When PaGa3 in No. 194 is calculated with r2SCAN, the ρ_calc is 9.62 g/cm3, the E_hull (compound itself excluded from the hull) is 14 meV atom⁻¹, the E_coh per atom is 4.11 eV per atom and the DOS at the Fermi level is 0.90 per eV per atom.

When the ferrosoferric oxide(001) surface in No. 166 is calculated with r²SCAN+U+rVV10, the IP is 4.39 eV.

We ran r²SCAN+U on the SrCu2O3(001) surface in No. 65 and found that its IP is 2.37 eV.

When Cd10P2O4S9F4 in No. 81 is calculated with HSE06, the theoretical direct gap Eg^dir is 2.28 eV.

When CsTi18Ga6C9O6 in P-31m is calculated with r2SCAN, the cell volume per atom is 13.8 Å^3/atom.

We ran r2SCAN on Hg3Hf6N4 in R-3m and found that its G-modulus is 74 GPa and its Young's modulus E is 195 GPa.

We ran r2SCAN on the Ta3Hg2C2(0001) surface in No. 166 and found that its work function is 4.54 eV.

When BaNbW2N6 in P63/mcm is calculated with r2SCAN, the cell volume per atom is 15.6 Å^3/atom.

We ran G0W0 from r²SCAN on Li2ZnGeSe4 in No. 82 (start: r²SCAN) and found that its minimum direct gap from r²SCAN-based G₀W₀ is 3.50 eV and its r2SCAN-based G0W0 direct–fundamental gap difference is 0.04 eV. As measured, Li2ZnGeSe4 (Pc) has a band gap of 2.5 eV (powder, diffuse reflectance).

We ran HSE06 on MgBe4Se2S3 in No. 5 and found that its theoretical direct gap Eg^dir is 4.20 eV.

We ran r2SCAN on lanthanum(III) chloride in No. 63 and found that its theoretical band gap is 4.15 eV. Experimentally, LaCl3 (P63/m) has an optical gap of 6.53 eV (10 K, luminescence excitation spectrum).

We ran r²SCAN+rVV10 on Cs3Gd2I9 in P63/mmc (remark: the magnetic order is undecided) and found that its maximum local magnetic moment is 7.00 μ_B, its μ0M is 0.00 T and its ferromagnetic stabilization energy relative to the lowest competing magnetic order is -1 meV per magnetic atom.

When Sr2CuSiI in P63/mmc is calculated with r²SCAN+rVV10, the magnetic moment per atom is 0.00 μ_B/atom.

We ran r²SCAN+rVV10 on FeW4(N2)2(N3)22Br in No. 1 and found that its G-modulus is 6 GPa and its Young's modulus E is 16 GPa.

We ran r²SCAN+rVV10 on Ca3Mn2(CN2)5 in No. 12 and found that its ρ_calc is 2.76 g/cm3, its E_hull (compound itself excluded from the hull) is 19 meV atom⁻¹ and its E_coh per atom is 5.76 eV per atom.

When YGeTe in No. 129 is calculated with r2SCAN, the bulk modulus B0 is 60 GPa.

We ran r2SCAN on FeNiPt in Cmcm and found that its maximum local magnetic moment is 3.28 μ_B, its μ0M is 1.33 T, its Fermi-level spin polarization magnitude is 49 % and its ferromagnetic stabilization energy relative to the lowest competing magnetic order is 70 meV per magnetic atom.

We ran HSE06 on Mg3Zn15Ge2F40 in P1 and found that its theoretical band gap is 4.44 eV.

When FeAl7Ta16O48 in No. 65 is calculated with r2SCAN, the cell volume per atom is 10.8 Å^3/atom.

When the CuMg23Cd7GaO32(010) surface in No. 1 is calculated with r2SCAN (remark: may be polar), the surface energy γ is 1.34 J/m^2.

When RbPtGa4Ge2 in No. 123 is calculated with r²SCAN+rVV10, the G-modulus is 15 GPa and the Young's modulus E is 43 GPa.

When Pd5PtSnSi2 in No. 19 is calculated with r2SCAN, the bulk modulus B0 is 169 GPa.

We ran r²SCAN+rVV10 on Cs3Bi2Ta3O12 in No. 12 and found that its ρ_calc is 6.43 g/cm3 and its E_coh per atom is 5.78 eV per atom.

When Co15Ni2Sn in No. 123 is calculated with r2SCAN (remark: the magnetic order is undecided), the maximum local magnetic moment is 1.98 μ_B, the μ0M is 1.59 T, the Fermi-level spin polarization magnitude is 54 % and the ferromagnetic stabilization energy relative to the lowest competing magnetic order is 0.0 meV per magnetic atom.